{"compound": "La6MnZnN2", "space_group": "I4/mmm", "system": "+1.2% biaxial strain in the (110) plane", "method": "HSE06", "remark": "doubtful", "strain energy [meV per atom]": 2.135, "mean in-plane stress σ∥ (positive = tensile) [GPa]": 1.048}
{"compound": "MgHfAg4", "space_group": "Cmmm, no. 65", "system": "external pressure of 6 GPa", "method": "HSE03", "DOS near EF (about ±0.2 eV) [states/eV per atom]": 0.334}
{"compound": "CaSiF6", "space_group": "Fm-3m", "method": "HSE06", "electron effective mass m* [mₑ]": 0.63}
{"compound": "Ta2CuAs4", "space_group": "P-4m2, no. 115", "method": "PBEsol", "remark": "without LO-TO splitting", "highest Γ-point phonon frequency [cm⁻¹]": 279}
{"compound": "BaCuZnGa", "space_group": "R3m", "method": "r2SCAN", "lowest zone-centre optic mode frequency (negative when imaginary) [cm⁻¹]": 60.59}
{"compound": "IrNiSn4", "space_group": "P4/mmm, no. 123", "method": "PET-OMat-S (machine-learned potential)", "lowest zone-centre optic mode frequency (negative when imaginary) [cm⁻¹]": 78.02}
{"compound": "Pb2GeSn", "space_group": "Pmm2", "method": "PBEsol", "DOS near EF (about ±0.2 eV) [states/eV per atom]": 0.249}
{"compound": "Ta2V3Mo", "space_group": "R-3m, no. 166", "method": "r2SCAN", "DOS near EF (about ±0.2 eV) [states/eV per atom]": 0.477, "direction-averaged Drude plasma frequency [eV]": 3.283, "basal-plane Drude plasma energy ħω_p [eV]": 3.050, "Drude plasma energy ħω_p along the c axis [eV]": 3.706, "ρ0λ averaged over transport directions [10⁻¹⁶ Ω m²]": 24.18, "(ρλ)_ab [10⁻¹⁶ Ω m²]": 26.58}
{"compound": "ordered Rb2S0.5Se0.5", "space_group": "P4/mmm, no. 123", "system": "(001) plane strained biaxially by +1%, remaining dimensions unchanged", "method": "GAM", "lowest zone-centre optic mode frequency (negative when imaginary) [cm⁻¹]": 46.59, "direction-averaged optical dielectric constant": 3.276, "orientationally averaged refractive index in the long-wavelength limit": 1.810, "linear birefringence (e-ray index minus o-ray index)": 0.000}
{"compound": "TiZr2Ru", "space_group": "I4/mmm, no. 139", "method": "PBEsol", "formation enthalpy [eV/atom]": -0.30}
{"compound": "Nb3Pb", "space_group": "Cmcm", "method": "HISS", "DOS near EF (about ±0.2 eV) [states/eV per atom]": 0.564}
{"compound": "lithium gallium telluride", "space_group": "P3m1, no. 156", "method": "r2SCAN+rVV10", "DOS near EF (about ±0.2 eV) [states/eV per atom]": 0.140}
{"compound": "aluminum monotelluride", "space_group": "R3m, no. 160", "method": "r2SCAN+D3(BJ)", "calculated band gap [eV]": 1.17}
{"compound": "TiPdPb", "space_group": "F-43m", "method": "PBEsol", "K0 [GPa]": 121}
{"compound": "KIBr2", "space_group": "R-3m, no. 166", "method": "AM05", "volume [Å3/atom]": 35.4}
{"compound": "CdNiC2O6", "space_group": "R-3, no. 148", "system": "-2% (0001) biaxial strain", "method": "TASK", "net magnetic moment μ [Bohr magnetons per atom]": 0.20}
{"compound": "CdZn3O4", "space_group": "P-43m", "method": "r2SCAN", "calculated direct band gap [eV]": 0.735, "experimental value": "CdZn3O4 (alloy, P63mc): band gap = 2.46 eV (film, near-band-edge luminescence)"}
{"compound": "BaPdO3", "space_group": "P63mc, no. 186", "method": "PBEsol+DMFT", "calculated band gap [eV]": 2.60}
{"compound": "NaYIn2I6", "space_group": "R3, no. 146", "method": "HSEsol", "calculated band gap [eV]": 3.43}
{"compound": "L10 NiPt", "method": "r2SCAN+SOC", "DOS near EF (about ±0.2 eV) [states/eV per atom]": 1.037, "maximum atom-resolved spin moment [Bohr magnetons]": 0.891, "largest absolute orbital contribution to an atom's magnetic moment [Bohr magnetons]": 0.075, "experimental value": "Ni0.5Pt0.5 (alloy, Fm-3m): ordered moment = 0.28 μB (for Ni, magnetic diffuse neutron scattering)"}
{"compound": "CaTa2O6", "space_group": "C2/m", "method": "PBEsol", "remark": "without LO-TO splitting", "highest Γ-point phonon frequency [cm⁻¹]": 846}
{"compound": "BeCdSn2SbAs3", "space_group": "Cm", "system": "-1.2% biaxial strain in the (001) plane", "method": "PBEsol+D3(BJ)", "calculated band gap [eV]": 0.00}
{"compound": "stannite Ag2CdGeSe4", "space_group": "I-42m, no. 121", "method": "HLE17", "calculated direct band gap [eV]": 0.661}
{"compound": "CsRbSn2O3", "space_group": "R-3m", "method": "HSE06", "volume [Å3/atom]": 25.5}
{"compound": "SnB2TiS6", "space_group": "R-3", "system": "+1% biaxial strain in the (0001) plane, other dimensions held", "method": "r2SCAN", "strain energy [meV per atom]": 2.068, "mean in-plane stress σ∥ (positive = tensile) [GPa]": 1.617}
{"compound": "Ta2CSe2", "space_group": "R-3m, no. 166", "method": "HSE12s", "calculated band gap [eV]": 0.00}
{"compound": "Au2Ag8InSn", "space_group": "Cm", "method": "r2SCAN", "calculated band gap [eV]": 0.00}
{"compound": "methane", "space_group": "I-43m, no. 217", "method": "HSE06+D3", "remark": "doubtful: two programs disagree under rev-vdW-DF2", "volume [Å3/atom]": 9.4}
{"compound": "LuAuOSe", "space_group": "Cmme, no. 67", "method": "MACE-MPA-0 (machine-learned potential)", "K0 [GPa]": 56}
{"compound": "Hf2RuCu", "space_group": "Fm-3m, no. 225", "method": "PBEsol", "DOS near EF (about ±0.2 eV) [states/eV per atom]": 0.731, "mean Fermi speed [10⁵ m/s]": 3.820}
{"compound": "Ga3BiSe4Te2", "space_group": "Cm, no. 8", "method": "rVV10", "formation enthalpy [eV/atom]": -0.34}
{"compound": "tetragonal molybdenum monoboride", "system": "+1.6% (100) biaxial strain", "method": "LDA", "DOS near EF (about ±0.2 eV) [states/eV per atom]": 0.339, "strain energy [meV per atom]": 10.12, "mean in-plane stress σ∥ (positive = tensile) [GPa]": 10.09}